Within HSE06, monoclinic CsTlFe2Se4 (Cm, monoclinic) is found to have a calculated minimum direct band gap of 2.11 eV. Within HSE06, monoclinic Ba5Lu2Hf5O18 (P21, monoclinic) is found to have a calculated minimum direct band gap of 5.06 eV, a density ρ of 8.56 g/cm³ and a decomposition energy (negative if stable) of 43 meV atom⁻¹. Within HSE06, La4N2S3 (Pnnm) is found to have a calculated minimum direct band gap of 2.47 eV. Within HSE06, rhombohedral Sr3Dy2O6 (R-3c, rhombohedral) (remark: 4f levels left out) is found to have a calculated minimum direct band gap of 5.07 eV. monoclinic ordered Ba0.5Ca1.5SiO4 (P21/m, monoclinic) was studied in r2SCAN, where its calculated minimum direct band gap equals 4.52 eV. Within HSE06, monoclinic POI3 (P21/m, monoclinic) is found to have a calculated minimum direct band gap of 2.65 eV. Within HSEsol, trigonal BaCdS2 (P3121, trigonal) is found to have a calculated minimum direct band gap of 3.14 eV, a density ρ of 4.34 g/cm³ and a decomposition energy (negative if stable) of 105 meV atom⁻¹. post-perovskite CaPtO3 was studied in HSE06, where its calculated minimum direct band gap equals 3.23 eV. tetragonal Sr2CrOsO6 (I4/m, tetragonal) was studied in PBE, where its calculated minimum direct band gap equals 0.51 eV. Within rev-vdW-DF2, rhombohedral thallium(I) hydroxide (TlOH) (R-3m, rhombohedral) is found to have a calculated minimum direct band gap of 2.87 eV. monoclinic aluminum selenide (Al2Se3) (Cc, monoclinic) was studied in HSE06, where its calculated minimum direct band gap equals 2.95 eV. When it is measured, the band gap is 3.1 eV. Within HSE06, orthorhombic ruthenium tetraphosphide (RuP4) (C2221, orthorhombic) is found to have a calculated minimum direct band gap of 1.97 eV. As measured, RuP4 (r, CdP4 type, P21/c) has a band gap of 0.38 eV (powder, 300 to 500 K, thermal gap, twice the resistivity activation energy, resistivity vs temperature).